Simulation summary

With GGA-PBEsol, we obtain for TaNb2N3 in P-6m2 (under +1.5% of biaxial strain in the (0001) plane) a lattice constant a of 2.975 Å and a lattice constant c of 8.542 Å.

With r²SCAN, we obtain for diamond-cubic Ge in Fd-3m a lattice constant a of 5.674 Å, a density of 5.282 g/cm³, a mean distance to the nearest neighbour of 2.457 Å and a shortest distance between two atoms other than H of 2.457 Å. In experiments on Ge (Fd-3m), a = 5.66 Å (diamond, 300 K) and the density is 5.323 g/cm³ (at STP).

Calculations on In substituting for Mo (site 1 of 4) in Mo4Se3Te5 in P3m1 (1 in 12) with rev-vdW-DF2 yield a lattice constant a of 3.482 Å, a lattice constant c of 27.37 Å, a mean distance from the doped site to its 6 nearest neighbours of 2.880 Å and a change in volume per atom of 2.059 %.

Calculations on Na₂PdC₂ in P3̄m1, trigonal with r²SCAN yield a lattice constant a of 4.432 Å and a lattice constant c of 5.252 Å. When Na2PdC2 (P-3m1) is measured, a = 4.464 Å (powder diffraction).